Calculated properties

TiSiO4 (space group R-3m), at 2 GPa
functional: PBE
lattice parameter a: 5.423 angstrom
unit-cell parameter c: 28.58 angstrom
density ρ: 1.916 g/cm3
mean nearest-neighbour distance: 1.689 angstrom
shortest center-to-vertex distance in the Ti coordination polyhedron: 1.771 angstrom
distance from titanium to the furthest atom in its first coordination sphere: 1.821 angstrom

Fe3Y (space group R-3m)
functional: PBE
lattice parameter a: 5.090 angstrom
unit-cell parameter c: 24.26 angstrom
density ρ: 7.042 g/cm3
mean nearest-neighbour distance: 2.577 angstrom
shortest center-to-vertex distance in the Fe coordination polyhedron: 2.446 angstrom
distance from iron to the furthest atom in its first coordination sphere: 2.552 angstrom
lab value: a = 5.133, c = 24.6 Å (PuNi3 type)

In4NPAs2 (space group Pm), +1.2% strain applied along the [010] axis
functional: PBE
lattice parameter a: 6.737 angstrom
b-axis lattice constant: 4.165 angstrom
unit-cell parameter c: 7.141 angstrom
density ρ: 5.421 g/cm3
mean nearest-neighbour distance: 2.419 angstrom
shortest center-to-vertex distance in the In coordination polyhedron: 2.208 angstrom

ordered Si0.5Ge0.5 (space group Fmmm)
functional: PBEsol
lattice parameter a: 3.921 angstrom
b-axis lattice constant: 9.514 angstrom
unit-cell parameter c: 9.731 angstrom
density ρ: 3.686 g/cm3
mean nearest-neighbour distance: 2.394 angstrom

Na2CuMnF6 (space group P4mm)
functional: PBE+U
lattice parameter a: 4.142 angstrom
unit-cell parameter c: 8.181 angstrom

ScCl3, 2D sheet
functional: PBEsol
lattice parameter a: 6.355 angstrom
mean nearest-neighbour distance: 2.477 angstrom
vertical height h between the lowest and highest atoms: 2.837 angstrom

BN (space group P-6m2), +1.5% strain applied along the [11-20] axis
functional: rev-vdW-DF2
lattice parameter a: 2.514 angstrom
unit-cell parameter c: 6.478 angstrom
density ρ: 2.304 g/cm3
mean nearest-neighbour distance: 1.450 angstrom
shortest center-to-vertex distance in the B coordination polyhedron: 1.450 angstrom
distance from boron to the furthest atom in its first coordination sphere: 1.462 angstrom
lab value: unstrained BN (cubic (c-BN), F-43m): density 3.49 g/cm³; unstrained BN (α-BN, graphite type, P-6m2): a = 2.504, c = 6.674 Å

WGe2 (space group I4/mmm), -1.5% uniaxial strain along [001]
functional: PBEsol
lattice parameter a: 3.316 angstrom
unit-cell parameter c: 8.072 angstrom
density ρ: 12.31 g/cm3
mean nearest-neighbour distance: 2.655 angstrom
shortest center-to-vertex distance in the W coordination polyhedron: 2.690 angstrom
distance from tungsten to the furthest atom in its first coordination sphere: 2.717 angstrom
lab value: WGe2 (MoSi2 type, I4/mmm): a = 3.337, c = 8.276 Å (W-rich limit of homogeneity range, quenched from 77 kbar synthesis, X-ray powder diffraction); unstrained WGe2 (MoSi2 type, I4/mmm): density 12.1 g/cm³ (X-ray density, Ge-rich limit of homogeneity range, X-ray powder diffraction)

TiRuO4 (space group P21/c), at 2.5 GPa
functional: PBEsol
lattice parameter a: 4.830 angstrom
b-axis lattice constant: 4.814 angstrom
unit-cell parameter c: 4.858 angstrom
density ρ: 6.262 g/cm3
mean nearest-neighbour distance: 1.960 angstrom
shortest center-to-vertex distance in the Ti coordination polyhedron: 1.960 angstrom

RhLiF6 (space group R-3)
functional: PBE
lattice parameter a: 5.196 angstrom
unit-cell parameter c: 13.61 angstrom
density ρ: 3.504 g/cm3
mean nearest-neighbour distance: 1.909 angstrom
lab value: a = 5.02, c = 13.559 Å (diffraction)

KNbO3 (space group P4mm)
functional: PBEsol
lattice parameter a: 3.970 angstrom
unit-cell parameter c: 4.060 angstrom
density ρ: 4.670 g/cm3
mean nearest-neighbour distance: 2.097 angstrom
lab value: a = 3.997 Å (tetragonal perovskite); KNbO3 (orthorhombic, Amm2): density 4.617 g/cm³

layered MnLi2O3 (space group C2/m), (001) in-plane biaxial strain of +3%
functional: LDA
lattice parameter a: 4.978 angstrom
b-axis lattice constant: 8.607 angstrom
unit-cell parameter c: 4.867 angstrom
density ρ: 3.969 g/cm3
mean nearest-neighbour distance: 1.931 angstrom
shortest center-to-vertex distance in the O coordination polyhedron: 1.886 angstrom
lab value: MnLi2O3 (C2/m): a = 4.917, b = 8.507, c = 5.012 Å (6 K, neutron powder diffraction, on the paper's own axes); unstrained MnLi2O3 (monoclinic, C2/m): density 3.9 g/cm³

FeCrZr (space group Amm2)
functional: PBE
lattice parameter a: 8.288 angstrom
b-axis lattice constant: 4.983 angstrom
unit-cell parameter c: 8.485 angstrom

ordered Zr0.5Ti0.5N (space group R-3m)
functional: PBE
lattice parameter a: 3.140 angstrom
unit-cell parameter c: 15.30 angstrom
density ρ: 6.372 g/cm3
mean nearest-neighbour distance: 2.194 angstrom
shortest center-to-vertex distance in the N coordination polyhedron: 2.170 angstrom
distance from nitrogen to the furthest atom in its first coordination sphere: 2.264 angstrom

Sc2AlN3 (space group P-3m1), +2% uniaxial strain along [1-100]
functional: PBEsol
lattice parameter a: 3.120 angstrom
unit-cell parameter c: 7.465 angstrom
density ρ: 4.246 g/cm3
mean nearest-neighbour distance: 2.148 angstrom
shortest center-to-vertex distance in the Sc coordination polyhedron: 2.204 angstrom
distance from scandium to the furthest atom in its first coordination sphere: 2.235 angstrom

VTi3Si4 (space group Pm)
functional: PBEsol
lattice parameter a: 4.917 angstrom
b-axis lattice constant: 3.614 angstrom
unit-cell parameter c: 6.340 angstrom
density ρ: 4.524 g/cm3
mean nearest-neighbour distance: 2.449 angstrom
β angle of the conventional unit cell: 90.68 degrees